| crystal | symmetry | case | method | volume [Å³ per atom] | measured |
|---|---|---|---|---|---|
| monoclinic BiLi2LaS4 | P2/m | - | PBEsol | 21 | - |
| β-cesium lead bromide | - | - | HSE06 | 41 | CsPbBr3 (Pnma): volume 39.83 Å³/atom (diffraction) |
| trigonal LuYN2 | P-3m1 | under an applied pressure of 16 GPa | PBEsol | 13 | - |
| hexagonal NiTiGe | P-62m | (10-10) plane strained biaxially by +1.6% | optPBE-vdW | 14 | - |
| trigonal NiCuRb2Cl6 | P-3m1 | - | r2SCAN | 25 | - |
| tetragonal Ba3GeTe4 | P4/mmm | - | rSCAN | 41 | - |
| rhodium (Rh) | - | uniaxially strained by -1.2% along [111] | GFN1-xTB (tight binding) | 14 | unstrained Rh (Fm-3m): volume 13.75 Å³/atom (diffraction) |
| tetragonal Pd5Ti3 | P4/mmm | under an applied pressure of 10 GPa | PBEsol | 14 | - |
| trigonal Ga2AsSb | P3m1 | - | HSE06 | 26 | - |
| ε-titanium monoxide | - | - | PBEsol | 10 | TiO (Fm-3m): volume 9.89 Å³/atom (diffraction) |
| trigonal HfPt3TeSe7 | P3m1 | under an applied pressure of 1 GPa | rev-vdW-DF2 | 22 | - |
| tetragonal CoBaO2H | P4/mmm | - | MACE-MPA-0 (machine-learned potential) | 13 | - |